Simulation summary

According to HSE06+D3, C6HI2N3O6 (space group C2) (at 1.5 GPa) has a m_e* of 2.88 m₀.

At the BEEF-vdW level, Ni3Co2 (space group C2/c) (remark: doubtful: it includes the strain energy of another functional's geometry) shows a formation energy of 0.0 eV/atom.

At the PET-OMat-S (machine-learned potential) level, Cd2Hg5S7 (space group No. 160) shows a softest optical mode frequency at q = 0 (negative if unstable) of 17.41 cm⁻¹.

According to r2SCAN, Hg2SO4 (space group No. 13) has a m_e* of 0.38 m₀.

At the HSE06 level, YAl (space group No. 63) (remark: doubtful: it relaxed to a cell whose proportions differ from the given one's by over 8%) shows a bulk modulus of 39 GPa.

According to PET-OMAD-S (machine-learned potential), ScTaZn4 (space group No. 186) has a formation energy of -0.2 eV/atom.

At the B3PW91 level, Sn3As4 (space group No. 215) shows a calculated band gap of 1.5 eV.

According to v2-sregTM, CdTiSi2O7 (space group No. 5) has a strong-absorption onset (α = 10 μm⁻¹) of 3.422 eV, a power reflection coefficient at 589 nm of 12.98 %, a RI at 589 nm of 2.127, a k (589 nm) of 0.000, a RI at 193 nm of 1.980 and a k (193 nm) of 0.617.

According to LDA, V2TiReS8 (space group No. 25) (Pmm2-ordered, unlike-pair fraction 57%) has a net spin moment of 0.1 μ_B/atom.

At the WC level, CaZnO2 (space group Pmmn) (+2.4% biaxial strain in the (001) plane) shows a calculated band gap of 2.3 eV.

At the r2SCAN level, InAlSe2 (space group I-42d) (at 2 GPa) shows a calculated minimum vertical band gap of 1.836 eV.

At the PBEsol level, Ba2Pt4GeSb3 (space group No. 115) (+0.8% equibiaxial strain in (110)) shows a calculated band gap of 0.0 eV.

According to r2SCAN, Mo4Ru6CoNi (space group No. 8) (-1.5% strain applied along the [001] axis) has a unit-cell parameter a of 26.17 Å, a cell length b of 2.743 Å, a c lattice constant of 4.640 Å, a D_calc of 11.22 g/cm³, an average nearest-neighbor distance of 2.611 Å and a minimum first-shell coordination distance d_min of Ru of 2.531 Å.

At the r2SCAN level, Zn2Fe3Ge (space group No. 166) shows a density of states within about 0.2 eV of the Fermi energy of 0.668 states/eV per atom, a degree of spin polarisation around E_F of -56.81 % and a largest atomic spin magnetic moment of 2.313 μ_B.

At the HSE06 level, ScIn3S6 (space group No. 155) (R32-ordered, unlike-pair fraction 50%) shows a cell volume per atom of 22 Å³ per atom.

In experiments on Ca2NiN2 (I4/mmm), the volume is 15.56 Å³/atom (297 K, diffraction). At the r2SCAN level, Ca2NiN2 (space group No. 139) shows a cell volume per atom of 15 Å³ per atom.

At the r2SCAN level, Y2Zn2In (space group No. 127) shows a cell volume per atom of 23 Å³ per atom.

According to r2SCAN0, ordered RuAsTe0.5Se0.5 (space group No. 2) (under 6 GPa) has a calculated minimum vertical band gap of 2.687 eV.

At the HSE06 level, In2SnBr4 (space group C2/m) shows a calculated minimum vertical band gap of 2.412 eV.

At the HSE06 level, SrYAuS3 (space group C2/m) shows a calculated minimum vertical band gap of 0.852 eV.

According to mBEEF, HgTaNi2 (space group P4/mmm) has a cell volume per atom of 15 Å³ per atom.

According to HSE06, Cd5S3Se2 (space group Immm) has a maximum first-shell Cd–neighbour separation r_max of 2.866 Å.

At the MS-PBEl level, NaLi3PtO4 (space group No. 8) (Cm-ordered, unlike-pair fraction 58%) shows a density of states within about 0.4 eV of the Fermi energy of 0.707 states/eV per atom.

At the r2SCAN level, MgZn5Se2Te4 (space group No. 156) shows a unit-cell parameter a of 4.247 Å, a c lattice constant of 21.03 Å, a D_calc of 5.153 g/cm³ and an average nearest-neighbor distance of 2.572 Å.

At the SCAN level, NbNi5 (space group No. 216) (under 1.5 GPa) shows a density of states within about 0.2 eV of the Fermi energy of 0.703 states/eV per atom.

At the LDA (VWN) level, LiZrCoSi (space group F-43m) (on the lattice of LiZrIrSi) shows a direction-averaged hole mass m_h (harmonic mean) of 1.311 m₀ and a largest atomic spin magnetic moment of 0.000 μ_B.

At the SCAN level, Cs6AgAuSe2 (space group P-6m2) shows a formation energy of -0.6 eV/atom.

At the r2SCAN level, Hf4ZrRh (space group No. 123) (+1% strain applied along the [001] axis) shows a cell volume per atom of 21 Å³ per atom.

According to ωB97X, K4CuAgSbBi (space group No. 8) has a calculated band gap of 5.3 eV.

According to PBEsol, SrScAgTe3 (space group No. 11) (remark: doubtful: the gap is so narrow that the bands may be inverted) has a direction-averaged hole mass m_h (harmonic mean) of 0.256 m₀.

According to PBEsol, CdMnOS (space group P4/nmm) (remark: not the ground state) has a density of states within about 0.2 eV of the Fermi energy of 0.307 states/eV per atom, a degree of spin polarisation around E_F of 25.05 % and a largest atomic spin magnetic moment of 3.928 μ_B.

At the PBEsol level, Co3Pt4Cu5 (space group No. 156) (+1.5% strain applied along the [11-20] axis) shows a unit-cell parameter a of 2.636 Å, a c lattice constant of 25.19 Å, a D_calc of 13.83 g/cm³, an average nearest-neighbor distance of 2.517 Å, a minimum first-shell coordination distance d_min of Co of 2.380 Å and a maximum first-shell Co–neighbour separation r_max of 2.675 Å.